Computed values

When In2AlGaO6 [R3] (-2% biaxial strain in the (0001) plane) is calculated with PBE, the lattice constant a is 5.160 Å, the lattice constant c is 14.01 Å, the density is 6.514 g/cm³, the mean distance to the nearest neighbour is 1.957 Å, the shortest distance from In to its first shell of neighbours is 2.111 Å and the longest distance from In to its first shell of neighbours is 2.277 Å.
When Au1 Th1 [Cmcm] (+1.5% (001) biaxial strain) is calculated with r²SCAN+D4, the density of states within about 0.2 eV of the Fermi level is 1.046 states/eV per atom and the mean Fermi velocity is 3.389 10⁵ m/s.
We ran revPBE on Al3 N1 P2 [P3m1] and found that its volume is 17.5 Å³/atom.
We ran vdW-DF-cx on Ba1 O9 Ta2 Y2 [I4/mmm] (at p = 4 GPa) and found that its hole mass (harmonic mean over directions) is 1.348 m_e.
We ran PET-MAD-S 1.6 (machine-learned potential) on Ge1 Nb1 Si5 W2 [I4mm] and found that its lowest optical phonon at the zone centre (negative if imaginary) is 109.2 cm⁻¹.
When Mo4 S7 Se1 [Cm] (-1.6% (100) biaxial strain) is calculated with PBE+D3(BJ), the calculated band gap is 0.77 eV.
When SiO2 [I4/mmm] (at 6 GPa) is calculated with rigid-ion Morse (force field), the volume is 16.8 Å³/atom. Measurements on SiO2 (P3221) at ambient pressure find a volume of 13.03 Å³/atom (diffraction).
When Ga1 O3 Sc1 [C2/m] is calculated with PBE (remark: doubtful), the hole mass (harmonic mean over directions) is 2.071 m_e.
When Ir1 W1 [P4/mmm] is calculated with PBE, the density is 20.58 g/cm³, the mean distance to the nearest neighbour is 2.776 Å, the lattice constant a is 2.776 Å, the lattice constant c is 3.938 Å and the mean distance from the Ir site to its 14 nearest neighbours is 2.943 Å.
We ran r2SCAN on ThSb2 [P4/nmm] and found that its density of states within about 0.2 eV of the Fermi level is 0.362 states/eV per atom, its shear modulus (Hill average) is 34.58 GPa, its Young's modulus (Hill average) is 90.30 GPa, its elastic constant C11 is 130.2 GPa, its elastic constant C12 is 67.32 GPa and its elastic constant C13 is 48.93 GPa.
We ran LDA on CuAu-ordered GaAlN2 (under uniaxial strain of +3% in the [001] direction) and found that its volume is 10.8 Å³/atom.
When Nb2 P3 Ta1 [I4/mmm] is calculated with PET-MAD-S 1.6 (machine-learned potential) (remark: without LO-TO splitting), the top optical phonon is 372 cm-1.
We ran HSE06 on a 2D sheet of Ge1 Se8 Si1 Sn2 (isotropic in-plane strain of +4.8%) and found that its ionization energy is 6.67 eV.
We ran MACE-MPA-0 (machine-learned potential) on Mg3Al2SnO8 [Cm] and found that its bulk modulus is 161 GPa.
We ran LDA on Ge5 Na1 [P-421m] (under uniaxial strain of +1% in the [110] direction) (remark: doubtful) and found that its energy relative to the unstrained cell is 0.784 meV/atom.
We ran MACE-MPA-0 (machine-learned potential) on Al6 Nb1 Ta1 [Cmmm] (-2.25% (010) biaxial strain) and found that its energy relative to the unstrained cell is 20.41 meV/atom and its mean in-plane stress, positive in tension is -9.927 GPa.
We ran r²SCAN+rVV10 on Br1 I5 Sn3 [P3m1] and found that its elastic constant C13 is 9.92 GPa, its elastic constant C33 is 20.15 GPa, its elastic constant C44 is 6.09 GPa and its Poisson's ratio (Hill average) is 0.297.
When LiMoS2 [R-3m] is calculated with r2SCAN, the density of states within about 0.2 eV of the Fermi level is 0.574 states/eV per atom and the mean Fermi velocity is 3.963 10⁵ m/s.
When Bi1 Sb1 Te3 [R3m] (at p = 8 GPa) is calculated with WC, the density of states within about 0.2 eV of the Fermi level is 0.470 states/eV per atom.
We ran r2SCAN on Al1 Ga1 Mg1 Se4 [I-4] (at p = 1 GPa) and found that its static permittivity is 8.0.
We ran optB86b-vdW on Cr1 N2 Ta1 [P4/mmm] (+3% (001) biaxial strain) and found that its volume is 10.4 Å³/atom.
When Al3 Ga2 In1 N6 [P3m1] is calculated with PBE0@PBE, the calculated band gap is 3.04 eV.
We ran PBE on Cu1 Ni1 P1 [P-62m] and found that its volume is 11.9 Å³/atom.
We ran MACE-MPA-0 (machine-learned potential) on C1 Ga1 In2 W2 [Amm2] and found that its volume is 17.9 Å³/atom.
When Ge is calculated with GFN1-xTB (tight binding), the density of states within about 0.2 eV of the Fermi level is 0.022 states/eV per atom, the shear modulus (Hill average) is 32.77 GPa, the Young's modulus (Hill average) is 84.94 GPa, the elastic constant C11 is 103.9 GPa, the elastic constant C12 is 52.23 GPa and the elastic constant C44 is 38.42 GPa. When it is measured, the shear modulus is 54.5 GPa (isotropic aggregate from single-crystal elastic data), the Young's modulus is 131.6 GPa (isotropic aggregate from single-crystal elastic constants), the C11 is 129.8 GPa (single crystal, 298 K), the C12 is 48.3 GPa (diamond, 300 K) and the C44 is 67 GPa (cubic, single crystal, 298 K, adiabatic).
We ran r²SCAN+D3(BJ) on a sheet of Sb2SSeI2 and found that its ionization energy is 6.30 eV.
We ran optB88-vdW on chalcopyrite AgInS2 [I-42d] (remark: doubtful: the gap is so narrow that the bands may be inverted) and found that its hole mass (harmonic mean over directions) is 0.170 m_e.
When Fe2CoNi [Cmcm] is calculated with PBEsol, the density is 8.710 g/cm³, the mean distance to the nearest neighbour is 2.388 Å, the lattice constant a is 5.255 Å, the lattice constant b is 8.215 Å, the lattice constant c is 4.051 Å and the mean distance from the Ni site to its 14 nearest neighbours is 2.610 Å.
We ran PBEsol on Se1 Te1 Zn2 [P-4m2] (+0.5% (100) biaxial strain) and found that its energy relative to the unstrained cell is 0.209 meV/atom and its mean in-plane stress, positive in tension is 0.534 GPa.
When Pb2SeTe [P4/mmm] (+1.5% uniaxial strain along [110]) is calculated with PET-OMAD-S (machine-learned potential), the volume is 31.5 Å³/atom.
We ran GW (G0W0@PBE) on La1 O3 Sc1 [P3m1] and found that its calculated band gap is 5.35 eV. Measurements on La1 O3 Sc1 (Pnma) find a band gap of 6.0 eV (onset of optical conductivity).
When zinc-blende ZnO (-1.5% (111) biaxial strain) is calculated with HSE06, the calculated band gap is 2.24 eV. Measurements on unstrained ZnO (zinc blende, F-43m) find a band gap of 3.27 eV.